DFT results

ordered In0.5Ga0.5Se (R3m) by PBEsol+D3(BJ) -> hole effective mass mh* harmonically averaged over directions 0.136 m₀
Ba2LaNbO6 (C2/m), (001) in-plane biaxial strain of -3.6% by PET-OMAD-S (machine-learned potential) -> strain-induced change in total energy 18.18 meV atom⁻¹, average in-plane stress (tensile positive) -5.408 GPa
L12 Pt3Mn (Pm-3m) by DFT (LDA) (remark: doubtful) -> avg. Fermi velocity vF 3.617 10⁵ m/s
Al3P2As (P3m1), -1.2% uniaxial strain along [0001] by DFT-PBE (remark: without LO-TO splitting) -> top zone-centre optical mode 433 1/cm
wurtzite aluminium arsenide, sheared by +4.5% between the [0001] and [11-20] axes by DFT (LDA) -> strain-induced change in total energy 4.520 meV atom⁻¹, shearing stress (τ) 1.426 GPa
ordered WReSe0.5Te3.5 (Pm) by rSCAN -> electronic density of states near the Fermi level (within about 0.4 eV) 0.366 states/eV per atom
cubic perovskite barium metatitanate, (001) in-plane biaxial strain of +2.4% by DFT-r2SCAN -> mean atomic volume 13.2 A^3/atom [experimental value: unstrained BaTiO3 (Pm-3m): volume = 12.87 Å³/atom (diffraction)]
GeSnSe4, sheet, +0.8% biaxial strain in its plane by DFT (LDA) -> electron affinity 5.91 eV